C6H11Cl2N3O10 (P-1): calculated and measured properties

Volume
- calculated, r²SCAN+rVV10: 9.71 Å³/atom
- lab: 10.13 Å³/atom (115 K, diffraction)